Calculated properties

## Au$_{6}$Sb$_{3}$TeSe$_{2}$ in Cm
DFT (PBEsol) results
mean density of states in a window of roughly ±0.4 eV centred on E$_{F}$: 0.397 states/eV per atom
maximum zone-centre phonon frequency ω$_{max}$ of the modelled cell: 158.9 cm⁻¹
formation energy referenced to the R3m phases of Au$_{2}$SbTe and Au$_{2}$SbSe: 4.464 meV per atom

## Pb4GeS3Se2 in I4mm
DFT (PBEsol) results
V/N: 25.7 A^3/atom

## KLi$_{2}$As in R3m
PET-OMat-S+D3(BJ) (machine-learned potential) results
V/N: 24.1 A^3/atom

## PtAg$_{3}$ in C2/m
N12 results
mean density of states in a window of roughly ±0.2 eV centred on E$_{F}$: 0.340 states/eV per atom
mean carrier speed at the Fermi energy: 8.452 10⁵ m/s

## ordered LiInSe$_{0.5}$S$_{1.5}$ in C2
r2SCAN+D4 results
direction-averaged optical dielectric constant: 4.806
polarization-averaged long-wavelength refractive index: 2.192

## Sc$_{3}$HfZr$_{2}$Ni$_{6}$ in C2/m, +2% equibiaxial strain in (001), other strain components zero
DFT (r2SCAN) results
remark: without LO-TO splitting
highest-frequency Γ mode without LO–TO splitting: 226 cm⁻¹

## NaInHfF$_{6}$ in P312
DFT-LDA results
remark: doubtful: it relaxed to a cell whose proportions differ from the given one's by over 8%
electron effective mass m*: 0.69 m0

## Zn$_{3}$Al$_{2}$S$_{5}$Se in R3
DFT-LDA results
hole effective mass (harmonic mean over directions): 1.192 m0

## MgLaPt in P4/nmm
DFT (PBEsol) results
calculated band gap E$_{g}$: 0.00 eV

## ordered Ga$_{0.8}$Al$_{0.2}$Sb$_{0.4}$As$_{0.6}$ in R3m
B3LYP results
calculated band gap E$_{g}$: 0.43 eV

## rutile HfO$_{2}$, -2% (001) biaxial strain
DFT (PBEsol) results
lowest optical phonon frequency at Γ (imaginary shown as negative): 74.45 cm⁻¹
orientation-averaged phonon thermal conductivity at 300 K: 19.78 W/m·K
κ$_{L}$ (⊥ c, 300 K): 17.51 W/m·K
c-axis lattice thermal conductivity at 300 K: 24.32 W/m·K
isotropic average of the lattice thermal conductivity tensor at 300 K in the absence of isotopic disorder: 19.85 W/m·K
experiment: unstrained HfO2 (monoclinic, P21/c): thermal conductivity 1.14 W/(m K); unstrained HfO2 (phase not stated): thermal conductivity 1.14 W/(m K) (298 to 698 K), thermal conductivity 1.73 W/(m K) (ceramic, density 9.0 g/cm3)

## HfNb$_{3}$C$_{4}$ in Pm$\bar{3}$m
SevenNet-0 (machine-learned potential) results
G$_{VRH}$: 144.8 GPa
E$_{Hill}$: 372.5 GPa
elastic tensor component C$_{11}$: 581.0 GPa
elastic tensor component C$_{12}$: 145.8 GPa
elastic tensor component C$_{44}$: 109.6 GPa
Voigt-Reuss-Hill Poisson ratio ν$_{VRH}$: 0.287

## NaMgSb in P4/nmm
PET-OMat-S+D3(BJ) (machine-learned potential) results
ΔE$_{f}$: -0.50 eV atom⁻¹

## BeAg2SiO4 in I-4
DFT (r2SCAN) results
calculated minimum vertical band gap: 1.839 eV

## Nb$_{4}$B$_{2}$SnSb in P$\bar{6}$m2
rSCAN results
mean density of states in a window of roughly ±0.2 eV centred on E$_{F}$: 0.308 states/eV per atom

## thortveitite-type Co$_{2}$P$_{2}$O$_{7}$
PBEsol+SOC results
net magnetization: 0.54 Bohr magnetons per atom

## rock-salt GaTe, +6.75% [001]/[110] shear strain
hybrid DFT (HSE06) results
remark: without LO-TO splitting
highest-frequency Γ mode without LO–TO splitting: 83 cm⁻¹
experiment: unstrained GaTe (C2/m): highest zone-centre phonon 284 cm⁻¹ (Raman scattering)

## ZnScAlSSe$_{3}$ in P1
DFT (PBEsol) results
electron effective mass m*: 0.76 m0

## CuAlS2 in P63/mmc, +2.4% uniaxial strain along [11-20], other dimensions held
r2SCANh results
calculated band gap E$_{g}$: 2.40 eV
experiment: unstrained CuAlS2 (chalcopyrite, I-42d): band gap 3.49 eV

## Y$_{3}$Sc$_{2}$GaN$_{6}$ in P4/mmm
DFT (PBEsol) results
V/N: 12.7 A^3/atom

## Re$_{5}$Ga in Cmmm, +3% (100) biaxial strain
hybrid DFT (HSE06) results
lowest optical phonon frequency at Γ (imaginary shown as negative): -26.04 cm⁻¹

## Pb$_{2}$Sn$_{2}$CdTe$_{5}$ in P3m1
BLYP results
electron effective mass m*: 0.20 m0

## Cu$_{2}$HgO$_{4}$ in I4$_{1}$/amd, in the Cu$_{2}$ZnO$_{4}$ lattice
DFT (r2SCAN) results
calculated band gap E$_{g}$: 0.28 eV

## CsKSn2O3 in C2
hybrid DFT (HSE06) results
V/N: 24.4 A^3/atom